First-principles data

Formula  Symmetry  Case  experiment  Functional  Volume [Å³ per atom]
W<sub>2</sub>InGaO<sub>8</sub> (tungsten indium gallium oxide)  Imm2  at a pressure of 6 GPa  -  r2SCAN  11.0
ordered Zn<sub>0.75</sub>Hg<sub>0.25</sub>Se  Cm  -  -  r2SCAN  24.3
B2 AlRu  -  (110) plane strained biaxially by +1.5%  unstrained AlRu (Pm-3m): volume 13.39 Å³/atom (diffraction)  PBEsol  13.4
stannite-type InZn<sub>2</sub>CuS<sub>4</sub>  -  uniaxial strain ∥ [110]: +2.4%  -  HSE06  20.9
Ta5Ru3  P4/mmm  -  -  r2SCAN  16.3
Y<sub>2</sub>HfAs<sub>3</sub> (yttrium hafnium arsenide)  P-3m1  -  -  PBEsol  22.0
LiScAlBiO6  R3  -1.5% uniaxial strain along [1-100]  -  PBEsol  10.9
Ti<sub>10</sub>PbSi (titanium lead silicide)  C2/m  -  -  r2SCAN  17.2
HfNi<sub>2</sub>Si<sub>3</sub> (hafnium nickel silicide)  P-4m2  -  -  r2SCAN+rVV10  14.6
Cs<sub>2</sub>TeCl<sub>4</sub>I<sub>2</sub>  I4/mmm  -  -  PBEsol+D3  34.5
TiMoS3Se  P3m1  -  -  vdW-DF-cx  18.7
LiTaNb2O8  Cm  -  -  r2SCAN  13.3
B11 AuTi  -  uniaxial strain ∥ [001]: +1.6%  unstrained AuTi (Pm-3m): volume 17.23 Å³/atom (diffraction)  rMS-RPBEl  16.8
Ni2AlGa  P4/mmm  -  -  PBEsol  11.8
In<sub>2</sub>CuAsS<sub>2</sub>  I-4m2  -  -  r2SCAN+D3(BJ)-ATM  23.3
WV intermetallic  Pm-3m  -  -  vdW-DF2  15.4
PbHfGe<sub>2</sub>O<sub>8</sub>  C2/m  -  -  r2SCAN-L  11.4
MgHf<sub>2</sub>Au<sub>3</sub> intermetallic  P4/mmm  at a pressure of 10 GPa  -  revTPSS  17.0
CaLaCuGa intermetallic  F-43m  -  -  PBEsol  23.5
KC (potassium carbide)  Immm  -  KC (C2/m): volume 32.07 Å³/atom (diffraction)  HSE06  26.4
CaZn<sub>2</sub>In intermetallic  Fm-3m  -  -  r2SCAN-L  20.6
Tl2At3  I41/amd  -  -  r2SCAN  42.5
Sr2OIBr  No. 46  -0.75% biaxial strain in the (100) plane  -  r2SCAN  29.9
Sc2ZrGaC  P4/mmm  -  -  r2SCAN-L  17.8